Simulation summary

When Sr2Pd2Ag (space group C2/c) is calculated with SG4, the N(E) within ~0.2 eV of EF is 0.331 states/eV per atom and the energy per atom referenced to the Immm structure is 11.40 meV per atom.
When ZnScPdNi (space group F-43m, No. 216) is calculated with DFT (LDA), the formation enthalpy is -0.60 eV atom⁻¹.
When TiMoP2 (space group P6_3/mmc, No. 194) is calculated with AM05+SOC, the N(E) within ~0.2 eV of EF is 0.506 states/eV per atom.
When VRhTe (space group F-43m, No. 216) is calculated with DFT (PBEsol), the crystal density is 8.376 g/cc, the ⟨dNN⟩ is 2.627 Å, the unit cell dimension a is 6.066 Å and the avg. NN distance at the V site (4 neighbors) is 2.627 Å.
We ran rVV10 on C4H20Cl6Ir2O6 (space group P-1, No. 2) (-1.6% biaxial strain parallel to (001)) (remark: doubtful) and found that its directional harmonic mean hole mass ⟨1/mh*⟩⁻¹ is 9.269 m₀.
When ordered GaAs0.25Sb0.75 (space group I-42m, No. 121) is calculated with DFT (PBEsol), the B0 is 56 GPa.
We ran hybrid DFT (HSE06) on CsScS2 (space group R-3m, No. 166) and found that its unit cell dimension a is 3.882 Å, its c-axis lattice parameter is 23.79 Å, its crystal density is 3.881 g/cc and its ⟨dNN⟩ is 2.829 Å.
When Ta2Co2AlP (space group I-42d, No. 122) is calculated with DFT (r2SCAN), the calculated E_gap is 0.92 eV.
When HfPd (space group P4/nmm) (+3% biaxial strain in the (110) plane, other dimensions held) is calculated with DFT (LDA), the N(E) within ~0.2 eV of EF is 0.964 states/eV per atom and the Fermi velocity averaged over the Fermi surface is 2.261 10⁵ m/s.
When Ti3GaC (space group Pm-3m) is calculated with DFT (LDA), the B0 is 178 GPa.
When Ba7Y3C2 (space group Cmmm, No. 65) is calculated with DFT (PBEsol), the N(E) within ~0.4 eV of EF is 1.625 states/eV per atom.
When Ta3BC3 (space group Imm2, No. 44) is calculated with r2SCAN+SOC (remark: doubtful: it includes the strain energy of another functional's geometry), the formation enthalpy is -0.20 eV atom⁻¹.
When HfS2 (space group Pca2_1, No. 29) is calculated with RS-DDH, the calculated E_gap is 1.73 eV. Measurements on HfS2 (hexagonal) find a band gap of 2.0 eV (indirect).
When A15 Nb3Si (space group Pm-3n, No. 223) (-1.2% biaxial strain parallel to (111)) is calculated with DFT (r2SCAN), the unit cell dimension a is 5.075 Å, the crystal density is 7.798 g/cc, the ⟨dNN⟩ is 2.610 Å, the shortest Nb–X distance (X in the first shell) is 2.538 Å, the maximum first-shell Nb–neighbour separation r_max is 3.157 Å and the ε⊥ (normal to the (111) plane) is 1.204 %. In experiments on unstrained Nb3Si (A15, Pm-3n), a = 5.12 Å (metastable, made by explosive compression). In experiments on unstrained Nb3Si (Ti3P type, P42/n), the density is 7.53 g/cm³.
We ran DFT (PBEsol) on Fe7Ir (space group P4/mmm, No. 123) and found that its unit cell dimension a is 4.030 Å, its c-axis lattice parameter is 5.702 Å, its crystal density is 10.46 g/cc and its ⟨dNN⟩ is 2.455 Å.
When AgInPb5 (space group P4/mmm, No. 123) is calculated with DFT (PBEsol), the average volume per atom is 29.0 Å3/atom.
When DyInCu3Au (space group R3m) is calculated with MACE-MPA-0 (machine-learned potential), the lowest Γ-point phonon frequency excluding acoustic modes (imaginary reported as negative) is 64.07 cm^-1.
When Zr4Mo7Ge6 (space group Im-3m) (on the lattice of Zr4Co7Ge6) is calculated with DFT (PBEsol), the N(E) within ~0.4 eV of EF is 0.725 states/eV per atom.
We ran PET-MAD-S 1.6 (machine-learned potential) on KLiCrO4 (space group I-4, No. 82) (+2% biaxial strain parallel to (001)) and found that its average volume per atom is 17.4 Å3/atom. When unstrained KLiCrO4 (Pna21) is measured, the volume is 15.01 Å³/atom (diffraction).
When ordered ZnS0.6Se0.4 (space group R3m, No. 160) (uniaxial strain ε = -2.25% along [0001]) is calculated with mBJ, the CBM effective mass is 0.24 m₀.
When Cd3SeTe2 (space group C2/c, No. 15) is calculated with DFT (PBEsol), the average volume per atom is 25.5 Å3/atom.
We ran DFT (r2SCAN) on Ba3GeTe4 (space group P4/mmm, No. 123) and found that its CBM effective mass is 0.20 m₀.
When FeNiSe (space group P-3m1, No. 164) is calculated with r2SCAN+rVV10, the N(E) within ~0.2 eV of EF is 0.571 states/eV per atom, the spin polarisation in the vicinity of the Fermi level is 2.42 % and the maximum atom-resolved spin moment is 2.950 Bohr magnetons.
We ran PET-OMat-S (machine-learned potential) on AgNi6Au (space group P4/mmm, No. 123) and found that its formation enthalpy is 0.15 eV atom⁻¹.